Calculated properties

| crystal | symmetry | case | theory | remark | result | experimental value |
|---|---|---|---|---|---|---|
| YCu2BiO2Se2 | P4mm | Br_Se defect (site 1 of 2), 1 out of 8 | PBEsol | - | calculated maximum bandgap in the neighbourhood of the Fermi energy 0.640 eV; calculated highest occupied to lowest unoccupied eigenvalue gap 0.000 eV | - |
| CaSiO3-walstromite | - | - | SCAN0 | - | calculated maximum bandgap in the neighbourhood of the Fermi energy 7.619 eV; calculated highest occupied to lowest unoccupied eigenvalue gap 7.619 eV | - |
| Li2SrSe2 | P-3m1 | V_Se^{×} defect, supercell of 30 atoms | SOGGA | - | calculated maximum bandgap in the neighbourhood of the Fermi energy 1.599 eV; calculated highest occupied to lowest unoccupied eigenvalue gap 0.859 eV | - |
| CsNaPbF6 | P312 | F_i^{×} defect, supercell of 27 atoms | DD-r2SCANH | - | calculated maximum bandgap in the neighbourhood of the Fermi energy 8.698 eV; calculated highest occupied to lowest unoccupied eigenvalue gap 8.698 eV; total magnetic moment per cell 1 Bohr magnetons; largest atomic spin magnetic moment 0.538 Bohr magnetons | - |
| TeO2 | Ima2 | S_O defect (site 2 of 3), 1 out of 32 | HSE06 | - | calculated maximum bandgap in the neighbourhood of the Fermi energy 3.341 eV; calculated highest occupied to lowest unoccupied eigenvalue gap 3.341 eV | undoped TeO2 (α, P41212): optical gap 3.75 eV |
| orthorhombic YVO3 | - | Br_O defect (4-fold site), 1 out of 24 | HSE06 | doubtful | calculated maximum bandgap in the neighbourhood of the Fermi energy 1.127 eV | undoped YVO3 (orthorhombic perovskite, G-type spin and C-type orbital order, Pnma): band gap 1.5 eV (single crystal, 10 K, reflectivity with Kramers-Kronig analysis) |
| BaCa2MgSe4 | Cmcm | - | HSE12 | - | calculated maximum bandgap in the neighbourhood of the Fermi energy 3.064 eV; calculated highest occupied to lowest unoccupied eigenvalue gap 3.064 eV | - |
| HfSn3S6Se2 | C2/m | P substituting for S (next to 3 Sn), 1 in 12 | HSE06 | - | calculated maximum bandgap in the neighbourhood of the Fermi energy 0.676 eV; calculated highest occupied to lowest unoccupied eigenvalue gap 0.676 eV; total magnetic moment per cell 1 Bohr magnetons; largest atomic spin magnetic moment 0.458 Bohr magnetons | - |
| Cu2NiSiO5 | C2/m | - | HSE06 | - | calculated maximum bandgap in the neighbourhood of the Fermi energy 3.058 eV; calculated highest occupied to lowest unoccupied eigenvalue gap 3.058 eV; largest atomic spin magnetic moment 1.753 Bohr magnetons | - |
| Ge3N4 | I41/amd | - | r2SCAN0 | - | calculated maximum bandgap in the neighbourhood of the Fermi energy 4.467 eV; calculated highest occupied to lowest unoccupied eigenvalue gap 4.467 eV | - |
| Cd2Zn4S3Se3 | P3m1 | Zn_Se^{×} defect (site 1 of 3), supercell of 48 atoms | HSE06 | doubtful | calculated maximum bandgap in the neighbourhood of the Fermi energy 0.820 eV | - |
| Ba4SrAu2O8 | I4/mmm | - | SG4 | - | calculated maximum bandgap in the neighbourhood of the Fermi energy 1.234 eV; calculated highest occupied to lowest unoccupied eigenvalue gap 1.234 eV | - |
| InAlS2 | Pnma | Al_In^{×} defect, supercell of 32 atoms | HSE06 | - | calculated maximum bandgap in the neighbourhood of the Fermi energy 1.245 eV; calculated highest occupied to lowest unoccupied eigenvalue gap 1.245 eV | - |
| WMo3Se6Te2 | Pm | V_Se^{×} defect (site 4 of 6), supercell of 24 atoms | HSE06 | - | calculated maximum bandgap in the neighbourhood of the Fermi energy 0.496 eV; calculated highest occupied to lowest unoccupied eigenvalue gap 0.496 eV | - |
| ZrNbNO3 | P21 | In_Zr defect, 1 out of 4 | r2SCAN | doubtful | calculated maximum bandgap in the neighbourhood of the Fermi energy 1.686 eV | - |
| Al2BP2As | I-4m2 | Sb substituting for P, 1 in 18 | WC | - | calculated maximum bandgap in the neighbourhood of the Fermi energy 0.497 eV; calculated highest occupied to lowest unoccupied eigenvalue gap 0.497 eV | - |
| HgRhF6 | R-3 | Au_Hg defect, 1 out of 4 | PBE0 | doubtful: the run may have ended in a false, metastable or unconverged electronic or spin state | calculated maximum bandgap in the neighbourhood of the Fermi energy 1.315 eV; calculated highest occupied to lowest unoccupied eigenvalue gap 0.000 eV | - |
| CuPN2 | I-42d | Mo_P defect, 25% Mo substitution | SOGGA11-X | - | calculated maximum bandgap in the neighbourhood of the Fermi energy 2.957 eV; calculated highest occupied to lowest unoccupied eigenvalue gap 2.957 eV; total magnetic moment per cell 1 Bohr magnetons | - |
| K3AlO3 | C2/m | Ge_Al defect, 1 out of 4 | PBEsol | - | calculated maximum bandgap in the neighbourhood of the Fermi energy 2.065 eV; calculated highest occupied to lowest unoccupied eigenvalue gap 0.000 eV | - |
| YTiNO2 | I212121 | C_N defect, 1 out of 8 | evGW@r2SCAN | - | calculated maximum bandgap in the neighbourhood of the Fermi energy 1.169 eV; calculated highest occupied to lowest unoccupied eigenvalue gap 1.169 eV | - |
| K2YSbSe4 | P2/m | P substituting for Se (next to 1 Sb and 2 Y), 1 in 16 | HSE06 | doubtful: the cells may differ in a second way, such as a distortion that only some of them made, so their differences needn't come from the stated change | calculated maximum bandgap in the neighbourhood of the Fermi energy 1.974 eV | - |
| TlSbTeO6 | P312 | Xe_i^{×} defect, supercell of 27 atoms | HSE06 | - | calculated maximum bandgap in the neighbourhood of the Fermi energy 2.870 eV; calculated highest occupied to lowest unoccupied eigenvalue gap 2.870 eV | - |
| ZnS | P3m1 | Ta_Zn defect (site 2 of 8), 1 out of 24 | HSE06 | - | calculated maximum bandgap in the neighbourhood of the Fermi energy 1.432 eV; calculated highest occupied to lowest unoccupied eigenvalue gap 0.000 eV; total magnetic moment per cell 3 Bohr magnetons; largest atomic spin magnetic moment 1.362 Bohr magnetons | undoped ZnS (phase not stated): band gap 3.6 eV (bulk) |
| Zn6SSe5 | Pmm2 | Te_Se defect (site 2 of 3), 1 out of 10 | HSE06 | - | calculated maximum bandgap in the neighbourhood of the Fermi energy 2.184 eV; calculated highest occupied to lowest unoccupied eigenvalue gap 2.184 eV | - |
| 2H-SnS2 | - | Li_Sn defect, 11.1% Li substitution | r2SCAN+rVV10 | doubtful: the moment doesn't fit the electron count, so bands are partly filled on this k-mesh | calculated maximum bandgap in the neighbourhood of the Fermi energy 0.991 eV; calculated highest occupied to lowest unoccupied eigenvalue gap 0.000 eV | undoped SnS2 (berndtite, P-3m1): band gap 2.1 eV |
| AlN | P42/mnm | Ga_Al defect, 1 out of 32 | PBEsol | - | calculated maximum bandgap in the neighbourhood of the Fermi energy 3.677 eV; calculated highest occupied to lowest unoccupied eigenvalue gap 3.677 eV | undoped AlN (hexagonal): band gap 6.2 eV (300 K, direct) |
| Ge3Si | R3m | Pb_Ge defect (site 4 of 12), 1 out of 36 | TASK | - | calculated maximum bandgap in the neighbourhood of the Fermi energy 0.970 eV; calculated highest occupied to lowest unoccupied eigenvalue gap 0.970 eV | - |
| Na3TeH | P63/mmc | S substituting for Te, 1 in 6 | RS-DDH | - | calculated maximum bandgap in the neighbourhood of the Fermi energy 3.854 eV; calculated highest occupied to lowest unoccupied eigenvalue gap 3.854 eV | - |
| Bi6O3GeS5 | Cm | close pair | r2SCANh | - | calculated maximum bandgap in the neighbourhood of the Fermi energy 0.545 eV; calculated highest occupied to lowest unoccupied eigenvalue gap 0.545 eV | - |
| CaGeO3 wollastonite | - | Si_Ge defect (site 2 of 3), 1 out of 6 | r2SCAN0 | - | calculated maximum bandgap in the neighbourhood of the Fermi energy 6.693 eV; calculated highest occupied to lowest unoccupied eigenvalue gap 6.693 eV | - |
| tetragonal RbK2H2F | I4/mmm | neutral rubidium-on-potassium antisite, 30 atoms per supercell | MN12-SX | - | calculated maximum bandgap in the neighbourhood of the Fermi energy 4.096 eV; calculated highest occupied to lowest unoccupied eigenvalue gap 4.096 eV | - |
| Mg2Cd2ZnTe5 | Cm | - | HSE06 | - | calculated maximum bandgap in the neighbourhood of the Fermi energy 1.968 eV; calculated highest occupied to lowest unoccupied eigenvalue gap 1.968 eV | - |